r²SCAN+D3(BJ) run on C6H12N2O4 (space group P-1) finished: computed direct band gap = 3.519 eV
HSE06 run on LiBSe2 (space group I-42d), -1% axial strain in the [001] direction finished: computed direct band gap = 2.795 eV, directionally averaged hole effective mass (harmonic mean) = 0.371 m_e, median photon energy of the optical transitions = 7.154 eV, total energy per atom referenced to zero strain = 0.228 meV/atom, longitudinal stress in uniaxial tension (+) or compression (−) = -0.375 GPa
DD-RSH-CAM run on C4HN5 (space group P2_1/c), +1% axial strain in the [100] direction finished: computed direct band gap = 7.068 eV
vdW-DF run on Sr8Sn3GeP8 (space group P1) finished: computed direct band gap = 0.772 eV
revM06 run on C4H20B4Cl2N2O6 (space group P-1), under 3 GPa finished: computed direct band gap = 7.307 eV
DSH run on Na6H4ClF (space group C2/m) finished: computed direct band gap = 6.921 eV
HSE06 run on VCoGe (space group F-43m) finished: computed direct band gap = 2.203 eV
HSE12 run on BaGeAs2O8 (space group C2/m), +1.6% biaxial strain in the (001) plane finished: computed direct band gap = 5.497 eV, median photon energy of the optical transitions = 12.73 eV
evGW@r²SCAN run on Ag3ClI2 (space group Imm2) finished: computed direct band gap = 2.987 eV
HSE06 run on Ag3Zn2F7 (space group I4/mmm), at 8 GPa finished: computed direct band gap = 3.592 eV
PBEsol run on HfSi3O8 (space group P2/m) finished: computed direct band gap = 1.702 eV
PBEsol0 run on GeS2 (space group P4_12_12) finished: computed direct band gap = 4.111 eV
HSE06+D3(BJ) run on C20H16Cl4Cu4P4 (space group P-1) finished: computed direct band gap = 2.697 eV, Hill shear modulus = 4.13 GPa, aggregate Young's modulus Y (VRH) = 11.14 GPa, Poisson's ratio νH in the Hill approximation = 0.350
r²SCAN+rVV10 run on HfSiO4 (space group Cmmm) finished: computed direct band gap = 2.365 eV
PBEsol run on low cristobalite (SiO2) finished: computed direct band gap = 5.552 eV [lab value: SiO2 (P42/mnm): optical gap 8.75 eV (single crystal, 290 K, optical absorption threshold)]
HSE06 run on Mg2YSbO6 (space group R3), +2.4% [0001]/[1-100] shear strain finished: computed direct band gap = 5.554 eV, total energy per atom referenced to zero strain = 1.852 meV/atom, shear component of the stress tensor = 2.108 GPa
SCAN+rVV10 run on GaAl4As4Sb (space group Imm2), under biaxial strain of +1.5% in the (001) plane, other dimensions fixed finished: computed direct band gap = 1.095 eV
TPSS run on ScAlO3 (space group R-3c) finished: computed direct band gap = 4.248 eV
B3PW91 run on ScBiO3 (space group Cc), -0.75% axial strain in the [001] direction finished: computed direct band gap = 4.275 eV
HSE06+D3 run on C28H26Si2 (space group P-1) finished: computed direct band gap = 1.661 eV
r²SCAN0 run on Pb6S2SeTe3 (space group C2/m) finished: computed direct band gap = 1.857 eV
HSE06 run on Rb2Al2BiAsH2 (space group Pm), -0.8% axial strain in the [010] direction finished: computed direct band gap = 1.925 eV, total energy per atom referenced to zero strain = 0.317 meV/atom, longitudinal stress in uniaxial tension (+) or compression (−) = -0.464 GPa
GW (G0W0@r²SCAN) run on Mo3Se4Te2 (space group P3m1), under 4 GPa finished: computed direct band gap = 1.319 eV
TASK run on PbBe2ZnSe4 (space group Pm) finished: computed direct band gap = 2.200 eV
WC run on rock-salt RbF (space group Fm-3m) finished: computed direct band gap = 5.852 eV [lab value: band gap 10.3 eV (NaCl structure)]
PBEsol run on Ba2SeH2 (space group I4/mmm), -1.6% uniaxial strain along [100] finished: computed direct band gap = 1.956 eV
r2SCAN run on Y3AlO6 (space group R-3), at 9 GPa finished: computed direct band gap = 5.355 eV
evGW0@PBEsol run on YAuOTe (space group Cmme) finished: computed direct band gap = 0.736 eV
r2SCAN run on CsAuF6 (space group R-3) finished: computed direct band gap = 2.943 eV
HSE06 run on ZrSnTe4 (space group Cmc2_1) finished: computed direct band gap = 0.701 eV
rev-vdW-DF2 run on WO2 (space group R3m) finished: computed direct band gap = 1.496 eV
HSE06 run on YAlO2S (space group P4mm), under biaxial strain of -3.6% in the (001) plane, other dimensions fixed finished: computed direct band gap = 4.849 eV, median photon energy of the optical transitions = 9.803 eV, total energy per atom referenced to zero strain = 48.60 meV/atom, ⟨σ∥⟩ (tension positive) = -15.96 GPa